| crystal | symmetry | method | V/N [Å³ per atom] | experiment |
|---|---|---|---|---|
| Sc2Zr2O7 | C2/m | r2SCAN meta-GGA | 15 | - |
| monoclinic Al6 B4 Cu2 O17 | Cm, monoclinic | r2SCAN meta-GGA | 11 | - |
| monoclinic Br4 Cs2 Mg1 | P2₁/m, monoclinic | r2SCAN+rVV10 | 38 | - |
| orthorhombic Br1 Cr1 O1 | Pmmn, orthorhombic | r2SCAN+U+rVV10 | 17 | volume 17.40 Å³/atom (diffraction) |
| trigonal Br9 Cs3 Tl2 | P3̄m1, trigonal | r2SCAN+rVV10 | 35 | - |
| Ga5P3Te2S | Pmm2 | r2SCAN meta-GGA | 24 | - |
| rhombohedral Pb1 Sr1 Te2 | R3̄m, rhombohedral | r2SCAN+rVV10 | 36 | - |
| monoclinic Cu2 Ni1 Pt1 | C2/m, monoclinic | r2SCAN meta-GGA | 12 | - |